When Hf2NbBi (P4/mmm) is calculated with PET-OMat-S (machine-learned potential), the formation energy is -0.10 eV per atom.
We ran GGA-PBEsol on tetragonal Rb2WOCl5 (I4mm) ([001] axis strained uniaxially by +1.5%) (remark: without LO-TO splitting) and found that its highest zone-center phonon is 948 cm⁻¹.
We ran HISS+SOC on trigonal LaYCN2O2 (P3m1) and found that its calculated smallest direct gap is 5.646 eV, its shear modulus (Hill average) is 31.10 GPa, its Young's modulus (Hill average) is 85.92 GPa, its elastic constant C11 is 175.0 GPa, its elastic constant C12 is 89.86 GPa and its elastic constant C13 is 84.46 GPa.
We ran r2SCAN+rVV10 on hexagonal Y4C2SbP (P-6m2) and found that its volume is 20.8 Å³ per atom.
We ran GGA-PBEsol on tetragonal dilithium peroxide (LiO) (P4_2/mnm) (at p = 5 GPa) (remark: without LO-TO splitting) and found that its highest zone-center phonon is 889 cm⁻¹. Experiment gives LiO (P63/mmc) at ambient pressure a highest zone-centre phonon of 790 cm⁻¹ (powder, Raman).
When monoclinic Zr2NbTiSi4 (Pm) is calculated with GGA-PBEsol, the density of states within about 0.2 eV of the Fermi level is 0.436 states/eV per atom, the shear modulus (Hill average) is 101.7 GPa, the Young's modulus (Hill average) is 252.3 GPa, the Poisson's ratio (Hill average) is 0.241, the longitudinal speed of sound in a polycrystal is 7.271 km/s and the transverse speed of sound in a polycrystal is 4.249 km/s.
When hexagonal CaCdOTe (P6_3mc) is calculated with SG4, the electron effective mass is 0.15 electron masses.
When tetragonal Pt2AuCu5 (I4/mmm) is calculated with GGA-PBEsol, the lowest optical phonon at the zone centre (negative if imaginary) is 26.46 cm⁻¹, the resistivity from phonons at 300 K (in the basal plane) is 3.350 μΩ cm, the resistivity from phonons at 300 K (along c) is 2.927 μΩ cm, the electron-phonon coupling constant λ is 0.114 and the electrons' mean free path at 300 K is 33.81 nm.
We ran r2SCAN+D3(BJ)-ATM+SOC on rhombohedral LaZnPN (R3m) and found that its volume is 19.5 Å³ per atom.
We ran GGA-PBEsol on HfZrPd2 (Pmmm) and found that its volume is 17.9 Å³ per atom.
When tetragonal RbAuS2 (P4/mbm) is calculated with BEEF-vdW (remark: without LO-TO splitting), the highest zone-center phonon is 306 cm⁻¹.
When Ti4MoWC4 (Pm) (+1.5% biaxial strain in the (001) plane, other dimensions held) is calculated with GGA-PBEsol, the lowest optical phonon at the zone centre (negative if imaginary) is 126.5 cm⁻¹.
When rhombohedral AuCoO2 (R-3m) is calculated with HLE17, the calculated smallest direct gap is 1.486 eV.
When tetragonal POBr (P4/nmm) is calculated with r2SCAN+D3(BJ), the formation energy is -0.52 eV per atom.
We ran vdW-DF-cx on tetragonal ZrNi6Al (P4/mmm) ((110) plane strained biaxially by -1.5%) and found that its density of states within about 0.2 eV of the Fermi level is 0.709 states/eV per atom.
We ran HSEsol on cubic HfTa3CN3 (Pm-3m) (at the lattice parameters of HfZr3CN3) and found that its calculated band gap is 0.00 eV.
When tetragonal Sr4SbPBr2 (I-4m2) is calculated with PET-OMAD-S (machine-learned potential), the shear modulus (Hill average) is 17.34 GPa, the Young's modulus (Hill average) is 42.68 GPa, the highest zone-centre vibration of the computed cell is 243.9 cm⁻¹, the energy of mixing from Sr2SbBr and Sr2PBr in the I41/amd structure is 13.31 meV/atom, the Poisson's ratio (Hill average) is 0.230 and the longitudinal speed of sound in a polycrystal is 3.428 km/s.
We ran r2SCAN+rVV10 on spinel nickel orthogermanate (at p = 4 GPa) and found that its volume is 9.7 Å³ per atom.
We ran DFT-LDA on monoclinic SnPtS4 (P2/m) and found that its volume is 19.4 Å³ per atom.
When AlBP2 (R3m) (-1% uniaxial strain along [0001]) is calculated with rSCAN, the calculated smallest direct gap is 1.775 eV.
When tetragonal ScAu2Si2 (I4/mmm) is calculated with GGA-PBEsol (remark: without LO-TO splitting), the highest zone-center phonon is 534 cm⁻¹.
When ScPd6Sb (P4/mmm) is calculated with PET-OMAD-S (machine-learned potential) (remark: without LO-TO splitting), the highest zone-center phonon is 212 cm⁻¹.
We ran DFT-LDA on cubic Y2Pt6B (Fm-3m) and found that its density of states within about 0.2 eV of the Fermi level is 0.638 states/eV per atom.
We ran PET-MAD-S 1.6 (machine-learned potential) on orthorhombic Cs2InSb (Amm2) and found that its lowest optical phonon at the zone centre (negative if imaginary) is 40.17 cm⁻¹.
We ran GGA-PBEsol on orthorhombic MoTaW4 (Cmmm) (remark: without LO-TO splitting) and found that its highest zone-center phonon is 243 cm⁻¹.
We ran DFT-LDA on tetragonal MgPtNiZn (I-4m2) and found that its density of states within about 0.2 eV of the Fermi level is 0.276 states/eV per atom and its mean Fermi velocity is 8.370 10⁵ m/s.
When SnPb5S2Se4 (C2/m) is calculated with GGA-PBEsol, the mean distance from Pb to its 6 nearest neighbours is 3.013 Å and the mean distance from Sn to its 6 nearest neighbours is 2.974 Å.
When trigonal MgCd3SeTe3 (P3m1) ([11-20] axis strained uniaxially by -0.75%) is calculated with GGA-PBEsol, the energy relative to the unstrained cell is 0.216 meV/atom and the uniaxial stress, positive in tension is -0.284 GPa.
We ran optB88-vdW on Cs2Li3At5 (C2/m) and found that its electron effective mass is 0.25 electron masses.
We ran MACE-MPA-0 (machine-learned potential) on tetragonal Pt5Ag4 (I4/mmm) and found that its formation energy is 0.04 eV per atom.
When tetragonal LuCoIrGe2 (I-4m2) (at the lattice parameters of LaCoIrGe2) is calculated with r²SCAN, the density of states within about 0.2 eV of the Fermi level is 0.383 states/eV per atom.
We ran HSE on cubic Al4LaY (F-43m) and found that its density of states within about 0.2 eV of the Fermi level is 0.590 states/eV per atom.